Calculated properties

crystal & symmetry & system & theory & remark & result & measured \\
\hline
LiZrPtGa & F-43m & - & rSCAN & - & formation energy -0.93 eV per atom & - \\
BaCuIO$_{6}$ & P$\bar{3}$1m & - & r2SCAN & - & density 5.031 g/cm³; mean distance to the nearest neighbour 2.056 Å; lattice constant a 5.382 Å; lattice constant c 11.15 Å & - \\
CrB-type NbB & Cmcm & +2.25% biaxial strain in the (001) plane & AM05 & - & density of states within about 0.2 eV of the Fermi level 0.268 states/eV per atom; mean Fermi velocity 5.570 10⁵ m/s & - \\
Al$_{5}$CoIrTa & P2 & Pmm2 configuration & r2SCAN & - & density of states within about 0.4 eV of the Fermi level 0.449 states/eV per atom & - \\
In$_{3}$S$_{4}$SbTe$_{2}$ & Cm & under uniaxial strain of +1.6% in the [001] direction & HSE06 & - & lattice constant a 13.15 Å; lattice constant b 7.619 Å; lattice constant c 8.407 Å; density 4.220 g/cm³; mean distance to the nearest neighbour 2.535 Å; shortest distance from Te to its first shell of neighbours 2.723 Å & - \\
CuNiRh$_{8}$ & P4/mmm & - & MS-PBEl & - & reflectance at 589 nm 79.57 %; refractive index at 589 nm 2.186; extinction coefficient at 589 nm 5.713; refractive index at 193 nm 0.803; extinction coefficient at 193 nm 2.030 & - \\
chalcopyrite CuGaS$_{2}$ & - & under uniaxial strain of -0.75% in the [100] direction & HSE06 & - & theoretical band gap 2.21 eV & unstrained CuGaS2 (chalcopyrite, I-42d): band gap = 2.5 eV (298 K) \\
γ′-Ni3Al & Pm-3m & - & EAM (force field) & - & bulk modulus 185 GPa & bulk modulus = 174 GPa \\
BGa$_{2}$N$_{3}$ & Imm2 & at 10 gigapascals & GW (G₀W₀@HSE06) & - & theoretical smallest direct gap 4.928 eV & - \\
GeNiRu$_{3}$Si$_{2}$Zr$_{2}$ & Amm2 & - & BEEF-vdW & - & density of states within about 0.2 eV of the Fermi level 0.668 states/eV per atom & - \\
CuGaMgTi & Pmmm & - & rMS-RPBEl & - & volume 15.8 Å³ per atom & - \\
Br$_{3}$GeH$_{4}$N & R3 & - & rev-vdW-DF2 & doubtful: it relaxed to a cell whose proportions differ from the given one's by over 8%; without LO-TO splitting & highest zone-center phonon 3242 cm⁻¹ & - \\
ZrTiSi & Pnma & - & MACE-MPA-0 (machine-learned potential) & - & bulk modulus 134 GPa & - \\
Al$_{2}$GeMnO$_{6}$ & R3 & lattice parameters set to MnAl$_{2}$SnO$_{6}$ values & HSE06 & - & shear modulus (Hill average) 90.40 GPa; Young's modulus (Hill average) 229.8 GPa; elastic constant C11 328.4 GPa; elastic constant C12 130.2 GPa; elastic constant C13 69.21 GPa; elastic constant C33 317.4 GPa & - \\
MnPd$_{2}$ & Pnma & - & MACE-MPA-0 (machine-learned potential) & - & volume 15.3 Å³ per atom & - \\
BaNaNbO$_{6}$Pb & F$\bar{4}$3m & - & MACE-MPA-0 (machine-learned potential) & - & lowest optical phonon at the zone centre (negative if imaginary) -111.4 cm⁻¹ & - \\
Al$_{3}$InPSb$_{3}$ & R3m & - & LDA & - & hole mass (harmonic mean over directions) 0.163 m_e & - \\
Cu$_{2}$O$_{2}$Sr & I4$_{1}$/amd & (110) plane strained biaxially by +1% & GW (G₀W₀@r2SCAN) & - & theoretical band gap 2.45 eV & unstrained Cu2O2Sr (I41/amd): band gap = 3.3 eV \\
Cu$_{5}$Ge & R32 & under uniaxial strain of -0.75% in the [11$\bar{2}$0] direction & r2SCAN & - & mean transverse strain 0.283 % & - \\
CdO$_{6}$Sn$_{5}$ & - & ultrathin sheet & r2SCAN & doubtful & electron affinity 3.24 eV & - \\
Ag$_{3}$AuSr$_{4}$ & Pmm2 & - & SCAN+rVV10 & - & theoretical band gap 0.00 eV & - \\
C$_{22}$H$_{12}$S$_{2}$ & P2$_{1}$ & shear strain of +3% between the [010] and [100] directions & rVV10 & doubtful: the cells may differ in a second way, such as a distortion that only some of them made, so their differences needn't come from the stated change & hole mass (harmonic mean over directions) 1.516 m_e; energy relative to the unstrained cell 0.620 meV/atom & - \\
Mn$_2$CdGa intermetallic & P4/mmm, No. 123 & - & LDA & - & volume 13.8 Å³ per atom & - \\
RuTi$_{3}$Zn$_{2}$ & P4/mmm & under uniaxial strain of +2% in the [001] direction & OFR2 & - & theoretical band gap 0.00 eV & - \\
ordered Si$_{1.5}$Ge$_{0.5}$C & Cm & - & PBEsol & - & volume 13.1 Å³ per atom & - \\
Cd$_{6}$HgSe$_{7}$ & R3m & - & HSE06 & - & theoretical smallest direct gap 1.032 eV & - \\
InO$_{7}$Ti$_{2}$Y & Imma & - & HSE06 & - & electron effective mass 0.42 electron masses & - \\
Sb2S3 & R-3c & at 1 GPa & HSEsol & - & theoretical band gap 1.53 eV & Sb2S3 (orthorhombic layered stibnite, Pnma) at ambient pressure: band gap = 1.73 eV (single crystal, UV-visible absorption) \\
Co2Cu4Al & C2/m & -1% biaxial strain in the (001) plane & GAM & - & density of states within about 0.2 eV of the Fermi level 0.757 states/eV per atom; spin polarisation near the Fermi level -58.27 %; largest spin moment on one atom 1.476 μB & - \\
InSe & C2/m & -1.5% biaxial strain in the (100) plane & HSE06+D3 & - & longest distance from Se to its first shell of neighbours 2.675 Å; strain normal to the (100) plane 0.270 % & - \\
Sr3GeS & Pm-3m & on the lattice of Sr3SnS & r2SCAN & - & mean distance to the nearest neighbour 3.054 Å; mean distance from the Ge site to its 12 nearest neighbours 3.989 Å & - \\
HfFePd6 & P4/mmm & -2.4% biaxial strain in the (001) plane, other dimensions held & LDA & - & theoretical band gap 0.00 eV & - \\